We ran DFT-HSE06 on In$_2$Ba$_3$Te$_2$S$_4$ (space group Imm2) and found that its calculated bandgap energy is 2.3 eV. We ran DFT-HSE06 on CdRb$_2$O$_2$ (space group Pbcn) and found that its calculated bandgap energy is 2.8 eV. We ran DFT-HSE06 on Pd$_2$CoF$_9$ (space group P-3) and found that its calculated bandgap energy is 1.8 eV. We ran G0W0 with spin-orbit coupling on anatase-type zirconia and found that its calculated bandgap energy is 6.2 eV. In experiments on ZrO2 (P21/c), the band gap is 5.5 eV. We ran HSE06+D3 on holmium(III) sulfide (space group Pnma) (remark: 4f levels left out) and found that its calculated bandgap energy is 1.2 eV. In experiments on Ho2S3 (monoclinic, P21/m), the band gap is 2.58 eV. We ran r²SCAN+rVV10 on TaSe$_4$ (space group C2/c) and found that its calculated bandgap energy is 0.0 eV. We ran r²SCAN+rVV10 on Y$_5$Se$_5$S$_2$ (space group C2/m) and found that its calculated bandgap energy is 0.0 eV. When GaZn$_2$LiS$_4$ (space group I-42m) is calculated with DFT-HSE06, the calculated bandgap energy is 3.8 eV. When Pd$_2$GdCaAs$_2$ (space group P6$_3$/mmc) is calculated with DFT-r2SCAN, the calculated bandgap energy is 0.0 eV. We ran DFT-HSE06 on beta-iron disilicide and found that its calculated bandgap energy is 1.6 eV. As measured, it has a band gap of 0.85 eV (β, direct, approximate). We ran DFT-r2SCAN on GaSc (space group Pm-3m) and found that its calculated bandgap energy is 0.0 eV. We ran HSEsol on InAsO$_3$ (space group Pnma) and found that its calculated bandgap energy is 3.4 eV. When In$_2$BaP$_2$ (space group P2$_1$/m) is calculated with DFT-HSE06, the calculated bandgap energy is 0.9 eV. We ran vdW-DF-cx on Mo2TeS3 (space group P3m1) and found that its calculated bandgap energy is 0.3 eV. When AsSe$_2$ (space group C2) is calculated with an optimally tuned hybrid with spin-orbit coupling, the calculated bandgap energy is 2.2 eV. We ran DFT-HSE06 on Nb$_2$SrO$_4$ (space group Pbcm) and found that its calculated bandgap energy is 1.9 eV. When zinc blende beryllium selenide is calculated with DFT-HSE06, the calculated bandgap energy is 3.5 eV. Experimentally, BeSe (F-43m) has a band gap of 4.3 eV (adamantine, 300 K). We ran DFT-HSE06 on ErSiO (space group P-3m1) (remark: 4f levels left out) and found that its calculated bandgap energy is 0.0 eV. When h-yttrium indium oxide is calculated with DFT-HSE06, the calculated bandgap energy is 3.6 eV. Measurements on it find a band gap of 3.8 eV (powder, diffuse reflectance edge). When Sb$_4$Te$_3$Se$_3$ (space group Pmc2$_1$) is calculated with HSE06+D3, the calculated bandgap energy is 0.9 eV. As measured, Sb2Se1.5Te1.5 (alloy) has an optical gap of 0.09 eV (optical properties). We ran DFT-HSE06 on gamma-sodium tetrafluoroberyllate and found that its calculated bandgap energy is 9.2 eV. We ran DFT-r2SCAN on brownmillerite dicalcium aluminate and found that its calculated bandgap energy is 4.3 eV. We ran DFT-r2SCAN on GaGe2Sb (space group I-42d) and found that its calculated bandgap energy is 0.0 eV. We ran DFT-HSE06 on SnCu$_2$Se$_2$S (space group Cc) and found that its calculated bandgap energy is 0.4 eV. When W$_2$AgYO$_8$ (space group C2/m) is calculated with DFT-HSE06, the calculated bandgap energy is 4.6 eV. We ran DFT-HSE06 on AlCa$_2$F$_7$ (space group Pnma) and found that its calculated bandgap energy is 9.7 eV. When TaBiSr$_2$O$_6$ (space group C2/m) is calculated with DFT-r2SCAN, the calculated bandgap energy is 2.7 eV. When BiBO3 (space group P21/c) is calculated with DFT-HSE06, the calculated bandgap energy is 4.4 eV. We ran DD-r²SCANH with spin-orbit coupling on Ta$_4$Li$_2$O$_{11}$ (space group R-3c) and found that its calculated bandgap energy is 5.6 eV. We ran r²SCAN+rVV10 on Ta$_2$ThO$_7$ (space group C2/m) and found that its calculated bandgap energy is 3.2 eV. We ran DD-r²SCANH with spin-orbit coupling on GaInP$_2$S$_8$ (space group P222) and found that its calculated bandgap energy is 4.6 eV. When ZnCdSi$_2$P$_4$ (space group I-4) is calculated with DD-r²SCANH with spin-orbit coupling, the calculated bandgap energy is 2.2 eV.